Calculated properties

Li2 Na1 Rb1 Se4 (P-6m2), 1 + 1 superlattice
functional: r²SCAN
calculated VBM–CBM gap: 0.98 eV

chalcopyrite ZnGeAs2 (I-42d)
functional: PBEsol+SOC
remark: doubtful: the gap is so narrow that the bands may be crossed or inverted
calculated VBM–CBM gap: 0.09 eV
observed: band gap 1.15 eV

TaS2, sheet, two layers, turned 180°, S over a hollow
functional: rSCAN
calculated VBM–CBM gap: 0.00 eV

Bi2 Cu2 In1 Pd2 Sn1 (P3m1), 1 + 1 superlattice
functional: optB88-vdW
calculated VBM–CBM gap: 0.00 eV

CoNi2Cu (P3m1)
functional: GGA-PBEsol
calculated VBM–CBM gap: 0.00 eV

Ge1 O8 Si2 Sn1 (P-4m2), 1 + 1 superlattice
functional: HSE06@PBE
calculated VBM–CBM gap: 5.31 eV

Ga1 In1 S1 Te1, two-dimensional (2D) nanosheet, two layers, parallel, S over Ga
functional: LDA
calculated VBM–CBM gap: 0.85 eV

stannic selenide (I-42d)
functional: PBE0
calculated VBM–CBM gap: 2.62 eV
observed: SnSe2 (P-3m1): band gap 1.0 eV (n-type)

Ge1 Ni2 Si1 (Pmc21)
functional: WC
calculated VBM–CBM gap: 0.00 eV

Co2 Fe1 Mn1 (P4/mmm)
functional: GGA-PBE
calculated VBM–CBM gap: 0.00 eV

InGaSeTe, sheet
functional: LDA
calculated VBM–CBM gap: 1.56 eV

BeSiCS, sheet, two layers, parallel, S over Be
functional: PBE+D3(BJ)
calculated VBM–CBM gap: 0.17 eV

S2 Se1 Te1 Zn4 (P-4m2), 1 + 1 superlattice
functional: HSE06@PBE
calculated VBM–CBM gap: 1.78 eV

C1 Hf4 N1 (I-4m2)
functional: r²SCAN
calculated VBM–CBM gap: 0.00 eV

Ge2 Pb1 Si1 (R3m)
functional: LDA
calculated VBM–CBM gap: 0.00 eV

Ga1 In1 Sb2 (P3m1), 4 + 4 superlattice
functional: GGA-PBEsol
calculated VBM–CBM gap: 0.00 eV
observed: Ga0.5In0.5Sb (alloy, F-43m): band gap 0.34 eV

Al1 As2 Ga1 In2 P2 (Pmm2), 2 + 2 superlattice
functional: PW91
calculated VBM–CBM gap: 0.52 eV

Cd1 Mg1 Te2 (P-4m2)
functional: HSE06@PBE
calculated VBM–CBM gap: 2.25 eV

InGaAl2N4 (Pm), 1 + 1 superlattice
functional: HSE
calculated VBM–CBM gap: 3.06 eV

tetragonal AISe
functional: r²SCAN
calculated VBM–CBM gap: 0.39 eV
observed: band gap 1.18 eV

Cd1 Hg1 Se2 (P3m1)
functional: HSE
calculated VBM–CBM gap: 0.29 eV

Mo1 Ta1 W1 (Fmm2)
functional: r2SCAN+rVV10
calculated VBM–CBM gap: 0.00 eV

half-Heusler TiPtGe (F-43m)
functional: HSE
calculated VBM–CBM gap: 1.70 eV

Se1 Te1 V1, two-dimensional (2D) nanosheet, two layers, parallel, Se over Te
functional: vdW-DF
calculated VBM–CBM gap: 0.00 eV